According to LAK, YSc$_2$InN$_4$ (#139) (+2.25% uniaxial strain parallel to [100]) has a calculated direct band gap of 1.207 eV.
At the PBE level, CaSnZr$_2$O$_6$ (#123) shows a unit-cell edge length a of 4.151 Å, a cell length c of 8.314 Å, a mass density of 5.068 g/cm³ and a nearest-neighbor distance averaged over all atoms of 2.238 Å.
According to HSE06, hexagonal lanthanum(III) oxide (#164) (ε$_{biax}$ = +1% in the (0001) plane) has a calculated direct band gap of 5.407 eV. Experiment gives La2O3 (C-form, Ia-3) an optical gap of 5.6 eV (film, onset of strong absorption, UV absorption edge).
At the AM05 level, CuCrO2 (C2/m) shows a largest local magnetic moment (spin contribution) of 2.658 Bohr magnetons. In the lab, CuCrO2 (R-3m) shows an ordered moment of 2.8 μB (single crystal, for Cr, 5 K, neutron diffraction).
At the PET-OMat-S+D3(BJ) (machine-learned potential) level, Y$_3$Sc$_2$InN$_6$ (#10) shows a Voigt–Reuss–Hill shear modulus of 114.3 GPa, a Hill-averaged Young's modulus of 280.7 GPa, a Voigt-Reuss-Hill Poisson ratio ν$_{VRH}$ of 0.228, an isotropic aggregate V$_P$ of 7.430 km/s, a transverse wave speed c$_T$ in a polycrystalline solid of 4.410 km/s and a Θ$_D$ (elastic) of 617.1 K.
At the r2SCAN+D3(BJ)-ATM level, BiTiBaNaO6 (F-43m, No. 216) (at 12 GPa) shows a mean atomic volume of 12 Å³/atom.
At the vdW-DF-C09 level, a two-dimensional (2D) nanosheet of HfSnS$_2$Se$_2$ (under an in-plane biaxial strain of +1.6%) shows a DOS within ~0.2 eV of E$_F$ of 0.160 states/eV per atom, a strain energy of 5.184 meV atom⁻¹ and a mean normal membrane stress (tension positive) of 1.232 N/m.
According to rigid-ion Morse (force field), Mg$_3$ZnO$_4$ (#221) has a Voigt–Reuss–Hill shear modulus of 103.5 GPa, a Hill-averaged Young's modulus of 258.7 GPa, a total energy with respect to the P3m1 structure of -127.1 meV atom⁻¹, a Voigt-Reuss-Hill Poisson ratio ν$_{VRH}$ of 0.251, an isotropic aggregate V$_P$ of 8.345 km/s and a transverse wave speed c$_T$ in a polycrystalline solid of 4.815 km/s.
At the PBEsol level, BaPbTi$_2$O$_6$ (#123) shows a mean atomic volume of 12 Å³/atom.
According to HSE06, InAl2Sb3 (P3m1) has a calculated direct band gap of 1.142 eV.
According to MEAM (force field), PtNi2 (I4/mmm) (remark: doubtful: it relaxed to a cell whose proportions differ from the given one's by over 8%) has a mean atomic volume of 12 Å³/atom.
According to mBJ, wurtzite HgS (P63mc) (on the lattice of CdS) has a calculated energy gap of 0.7 eV. Experiment gives unstrained HgS (P3221) a band gap of 2.27 eV (roughly, an optical gap, at an unstated temperature).